Simulation summary

- B2 ScRu: PBE+rVV10L average DOS within approximately ±0.2 eV of the Fermi level 0.937 states/eV per atom, mean Fermi velocity ⟨v$_F$⟩ 5.178 10⁵ m/s, Drude ħω_p (rms average over x, y and z) 7.367 eV, ρ$_{0λ}$ averaged over transport directions 6.346 10⁻¹⁶ Ω m²
- Si$_2$As$_2$O (Cmc2$_1$): DFT-PBE average electron effective mass 0.43 mₑ
- Ti$_2$Cd (I4/mmm): DFT-PBEsol formation energy -0.1 eV atom⁻¹
- rock salt lanthanum monosulfide: DFT-r2SCAN incompressibility 85 GPa; vs lab value: bulk modulus 89 GPa
- wurtzite ZnO (P63mc), +1.5% biaxial strain in the (0001) plane: Tersoff (force field) V/N 12 Å³ per atom; vs lab value: unstrained ZnO (P63mc): volume 11.80 Å³/atom (diffraction)
- MgAgAs-type LuPtSb: DFT (LDA) (remark: doubtful: so small a gap may close between the k-points) theoretical band gap E$_g$ 0.1 eV
- MgCuO₂ (magnesium copper oxide) (#160): PBE+D3(BJ) (remark: doubtful: it includes the strain energy of another functional's geometry) formation energy -1.5 eV atom⁻¹
- Pt$_2$Ga$_3$ (P$\bar{3}$m1): DFT-PBEsol electron-phonon resistivity at 300 K 16 μΩ cm
- LaRu$_2$Si$_2$ (I4/mmm): DFT-PBE V/N 18 Å³ per atom
- zinc blende boron phosphide (F$\bar{4}$3m): DFT-PBEsol V/N 12 Å³ per atom; vs lab value: volume 11.77 Å³/atom (diffraction)
- Sc4SeS3 (Pm-3m): PET-OMAD-S (machine-learned potential) incompressibility 104 GPa
- ordered Zn$_{0.5}$Cd$_{0.5}$S (P$\bar{4}$m2): DFT-PBEsol V/N 22 Å³ per atom
- zinc telluride (F$\bar{4}$3m), -1% equibiaxial strain in (001): DFT-PBEsol incompressibility 54 GPa; vs lab value: unstrained ZnTe (cubic ZnS type, F-43m): bulk modulus 51 GPa (mean cation polyhedral modulus, equals crystal's by symmetry)
- W$_4$Ti (R$\bar{3}$m): EAM (force field) V/N 16 Å³ per atom
- CaScSiH (P3m1), same cell size and shape as CaAlSiH: DFT-PBE theoretical minimum direct band gap 1.204 eV
- tetragonal PbTiO3 (P4mm), -2.4% biaxial strain in the (001) plane: DFT-PBEsol (remark: doubtful) average lattice thermal conductivity at room temperature 5.441 W m⁻¹ K⁻¹, phonon thermal conductivity κ$_{ph}$ in the plane normal to c at room temperature 6.453 W m⁻¹ K⁻¹, lattice thermal conductivity parallel to c (300 K) 3.418 W m⁻¹ K⁻¹, direction-averaged lattice contribution to the thermal conductivity at room temperature with every element isotopically pure 5.455 W m⁻¹ K⁻¹; vs lab value: unstrained PbTiO3 (P4mm): thermal conductivity 2 W/(m K) (single crystal)
- MgGeN2 (R3m): PET-MAD-S 1.6 (machine-learned potential) G$_{VRH}$ 81.10 GPa, E$_{VRH}$ 202.9 GPa, single-crystal elastic constant C11 272.7 GPa, single-crystal elastic constant C12 83.91 GPa, single-crystal elastic constant C13 47.69 GPa, single-crystal elastic constant C33 316.7 GPa
- rutile-type iridium oxide, pressurized to 12 GPa: DFT-PBEsol (remark: without LO-TO splitting) highest-frequency Γ mode without LO–TO splitting 814 1/cm; vs lab value: IrO2 (rutile, P42/mnm) at ambient pressure: highest zone-centre phonon 752 cm⁻¹ (Raman scattering)
- HfAu2In (Fm-3m): DFT (LDA) (remark: doubtful) mean Fermi velocity ⟨v$_F$⟩ 8.168 10⁵ m/s
- AlB2-type tantalum diboride (P6/mmm): rSCAN theoretical band gap E$_g$ 0.0 eV; vs lab value: band gap 0 eV (metallic, no gap)
- calcite calcium carbonate: DFT-PBEsol G$_{VRH}$ 32.59 GPa, E$_{VRH}$ 86.24 GPa, single-crystal elastic constant C11 156.8 GPa, single-crystal elastic constant C12 64.80 GPa, single-crystal elastic constant C13 59.79 GPa; vs lab value: shear modulus 32 GPa (calcite), Young's modulus 84 GPa (calcite, polycrystal, quasi-isotropic average), C11 148.06 GPa (calcite, single crystal, 300 K), C12 57.1 GPa (calcite, single crystal, 298 K), C13 51.1 GPa (calcite)
- lead fluoride (Fm$\bar{3}$m): DFT-PBEsol Hill-averaged Poisson ratio 0.357, polycrystalline longitudinal elastic wave velocity v$_l$ 3.697 km/s, polycrystalline shear wave velocity 1.742 km/s, θ$_D$ from the mean sound velocity 226.9 K; vs lab value: Poisson's ratio 0.334 (fluorite, single crystal, 298 K, Hill average of single-crystal constants, resonance), longitudinal speed of sound 3.431 km/s (fluorite, single crystal, 300 K, Hill average of single-crystal constants, ultrasonic pulse), transverse speed of sound 1.717 km/s (fluorite, 300 K, Hill average of single-crystal elastic constants, ultrasonic pulse), Debye temperature 221.2 K (fluorite, single crystal, 300 K, from elastic constants, from Hill average velocities, ultrasonic pulse)
- K$_4$H$_3$I (Pm$\bar{3}$m): PET-OMAD-S (machine-learned potential) V/N 32 Å³ per atom
- fcc Ir (Fm-3m), -1.5% biaxial strain in the (001) plane: DFT-PBEsol electron-phonon resistivity at 300 K 4 μΩ cm; vs lab value: unstrained Ir (A1 (fcc), Fm-3m): resistivity 4.93 μΩ cm (273 K)
- YGaN2 (P-4m2), at 5 GPa: rSCAN theoretical minimum direct band gap 2.330 eV
- B1 zirconium carbide: DFT-PBEsol a-axis lattice constant 4.672 Å, density 6.725 g cm⁻³, ⟨d$_{NN}$⟩ 2.336 Å, minimum first-shell distance around C 2.336 Å, d$_{max}$ from C to its first coordination shell 2.336 Å; vs lab value: a = 4.694 Å, density 6.44 g/cm³ (given as specific gravity)
- potassium (Im$\bar{3}$m): DFT (LDA) single-crystal elastic constant C44 3.20 GPa, Hill-averaged Poisson ratio 0.357; vs lab value: C44 1.88 GPa (bcc, single crystal, 295 K, adiabatic), Poisson's ratio 0.35 (bcc)
- TiNbC (R3m): DFT-PBEsol (remark: without LO-TO splitting) highest-frequency Γ mode without LO–TO splitting 670 1/cm
- BAlP2 (P-4m2): DFT-PBEsol single-crystal elastic constant C13 74.32 GPa, single-crystal elastic constant C33 238.0 GPa, single-crystal elastic constant C44 87.59 GPa, Hill-averaged Poisson ratio 0.235, theoretical Vickers hardness (H$_v$, empirical model) 11.24 GPa, polycrystalline longitudinal elastic wave velocity v$_l$ 9.029 km/s
- zinc blende aluminum phosphide, ε_[111] = -1%, uniaxial: DFT-PBEsol elastic strain energy 0.957 meV atom⁻¹, longitudinal stress in uniaxial tension (+) or compression (−) -1.448 GPa
- Sc$_3$Pt$_2$Au (P$\bar{3}$m1): AM05 theoretical band gap E$_g$ 0.0 eV
- InGaB$_2$N$_4$ (I$\bar{4}$): DFT-PBEsol single-crystal elastic constant C13 187.7 GPa, single-crystal elastic constant C33 301.4 GPa, single-crystal elastic constant C44 201.8 GPa, Hill-averaged Poisson ratio 0.247, polycrystalline longitudinal elastic wave velocity v$_l$ 8.555 km/s, polycrystalline shear wave velocity 4.960 km/s